First-principles data

HLE16 gives a Ge-on-Sb substitution in Cl6KMgSb (P312, trigonal) (doped with 25% germanium) a total magnetic moment per cell of 1.008 Bohr magnetons and a highest spin moment of any atom of 0.328 Bohr magnetons.

PBEsol gives the (100) face of CaNi4Sn6 (I-42m, tetragonal) (d_slab = 10.1 Å) a calculated energy gap of 0.00 eV.

r2SCAN gives a N-on-O substitution (2-fold site) in Ge2InNaO6 pyroxene (1 in every 24 substituted) an energy of substitution of 4.66 eV.

r2SCAN+rVV10 predicts that the (100) face of CoI2O6 (P21, monoclinic) (d_slab = 10.8 Å) has an ionization potential (IP) of 5.59 eV.

HLE17 predicts that a Cu-on-In substitution in rhombohedral In2O3 (doped with 25% copper) has a total magnetic moment per cell of 2 Bohr magnetons and a highest spin moment of any atom of 0.785 Bohr magnetons.

HSE06 predicts that the (110) face of AlCoHfIr (F-43m, cubic) (d_slab = 6.5 Å) has a density of electronic states g(E) within roughly 0.2 eV on either side of the Fermi level of 0.301 states/eV per atom, a spin polarization near the Fermi level of 3.28 % and a highest spin moment of any atom of 1.692 Bohr magnetons.

r2SCAN+D3(BJ) gives an atomically thin sheet of Se2Ta (Cmce, orthorhombic) (layer count 2) a vacuum work function of 5.57 eV. Experiment gives Se2Ta (P63/mmc) a work function of 5.5 eV (film, 4 layers, in-situ ultraviolet photoemission).

PBEsol predicts that Ti4TaRu5 (P4/mmm) has a K0 of 241 GPa.

SevenNet-0 (machine-learned potential) predicts that neutral O in an interstitial position in ordered Sn0.375Si0.625 (Pm, monoclinic) (supercell size: 32 atoms, chemical potential limit: Sn-rich) has an E_form of -2.61 eV.

rVV10 gives an atomically thin sheet of Se2V (R3m, rhombohedral) (layer count 2) a vacuum work function of 5.43 eV. As measured, Se2V (P-3m1) has a work function of 5 eV (film, 1 layer, 300 K, synchrotron photoemission).

AM05 predicts that a Sn-on-Mo substitution in scheelite-type BaMoO4 (1 in every 8 substituted) (remark: doubtful: it includes the strain energy of another functional's geometry) has an energy of substitution of 7.79 eV.

WC gives the (110) face of GeS4Sc5 (I4/m, tetragonal) (d_slab = 11.7 Å) a density of electronic states g(E) within roughly 0.2 eV on either side of the Fermi level of 0.516 states/eV per atom.

r2SCAN+rVV10 gives a neutral Ag vacancy (next to 2 Ag, 4 Cu, 2 Ni and 4 Sn) in Ag2Cu3NiSn2 (Pm, monoclinic) (32-atom simulation cell, with respect to the elemental phases) an E_form of 0.31 eV.

SCAN+rVV10 gives BGe2Hf6 (P31m, trigonal) a density of electronic states g(E) within roughly 0.4 eV on either side of the Fermi level of 0.637 states/eV per atom.

LDA gives an atomically thin sheet of AlCl6Sc (R3, rhombohedral) (layer count 2) a cleavage energy Ecl of 0.16 J/m2.

PBEsol gives the (100) face of AuMnO3 (P21/m, monoclinic) (d_slab = 8.9 Å) (remark: not the ground state; doubtful) a vacuum work function of 6.24 eV.

r2SCAN predicts that a Ga-on-Co substitution (site 4 of 4) in Co7Cu (R-3m, rhombohedral) (doped with 3.57% gallium) has a density of electronic states g(E) within roughly 0.4 eV on either side of the Fermi level of 0.736 states/eV per atom, a spin polarization near the Fermi level of -64.88 %, a total magnetic moment per cell of 48.72 Bohr magnetons and a highest spin moment of any atom of 1.926 Bohr magnetons.

HSE06 predicts that a sheet of SiBiTe3 has a CBM depth below vacuum of 3.71 eV.

HSE06 gives a neutral O vacancy (site 2 of 2) in BaBiO3 (R3, rhombohedral) (30-atom simulation cell, with respect to the elemental phases) (remark: doubtful: it includes the strain energy of another functional's geometry) an E_form of 0.98 eV.

r2SCAN+SOC predicts that the (110) face of BaSr4Zn (P4/mmm, tetragonal) (d_slab = 8.5 Å) has a vacuum work function of 2.55 eV.

r2SCAN predicts that a neutral La vacancy (12-fold site) in La2Zn2Al3 (P21/m) (28-atom cell) has an average outward breathing displacement of the defect's nearest neighbours of -0.038 Å and a max. displacement of host atoms of 0.169 Å.

r2SCAN gives an Y-on-Sc substitution (site 1 of 2) in InO6Sc3 (R-3, rhombohedral) (1 in every 12 substituted) an a of 5.466 Å, a unit-cell parameter c of 15.09 Å, an average distance from the dopant site to its 6 nearest neighbors of 2.233 Å and a lattice volume change on a per-atom basis of 1.687 %.

vdW-DF-C09 gives an atomically thin sheet of BiFSe2Sr (P4/nmm, tetragonal) (layer count 2) a CBM depth below vacuum of 4.98 eV.

r2SCAN0 predicts that a neutral S vacancy in LaRbS2 (R-3m, rhombohedral) (simulation box of 28 atoms) has a calculated maximum bandgap in the neighbourhood of the Fermi energy of 3.436 eV, a total magnetic moment per cell of 0.000 Bohr magnetons and a highest spin moment of any atom of 0.000 Bohr magnetons. In experiments on LaRbS2 (R-3m), the band gap is 3.84 eV (doped, band edge in photoluminescence excitation).